First-principles data

When Be3La2Sb4 (space group P-6m2) is calculated with PET-MAD-S 1.6 (machine-learned potential), the volume per atom is 30 Å^3/atom.
When C1 Cr6 Cu2 N1 (space group Fm3̄m) (biaxial ε_∥ = +3.6%, (111) plane) is calculated with PBE, the density of states N(E) averaged over approximately E_F ± 0.2 eV is 1.386 states/eV per atom and the strain-induced change in total energy is 23.93 meV atom⁻¹.
When Cd3 Se1 Te2 (space group P3m1) (uniaxial [11̄00] strain of +1%) is calculated with bond-order (force field), the strain-induced change in total energy is 0.465 meV atom⁻¹ and the σ_uniaxial (tensile > 0) is 0.476 GPa.
We ran GW (G0W0 from PBE) on Bi1 Cl1 Te1 (space group P6₃mc) (biaxial ε_∥ = +3%, (0001) plane) and found that its calculated electronic band gap is 1.4 eV. Experiment gives unstrained Bi1 Cl1 Te1 (polar hexagonal layered, P63mc) a band gap of 0.7 eV (optical spectroscopy).
We ran r2SCAN on Cd6 S1 Se1 Te4 (space group P3) (uniaxial [11̄00] strain of -1.2%) and found that its average transverse strain is 0.403 %.
We ran SevenNet-l3i5 (machine-learned potential) on Ba3 O9 Pb1 Sn1 Zr1 (space group Amm2) and found that its softest optical mode frequency at q = 0 (negative if unstable) is 67.32 cm^-1.
When Ni4GeSi3 (space group Pm) (+2% biaxial strain in the (001) plane) is calculated with PET-OMat-S (machine-learned potential), the volume per atom is 13 Å^3/atom.
When F2 Mn1 Mo1 O3 (space group Cmcm) is calculated with PBE+U, the magnetic moment per atom is 0.0 μB/atom.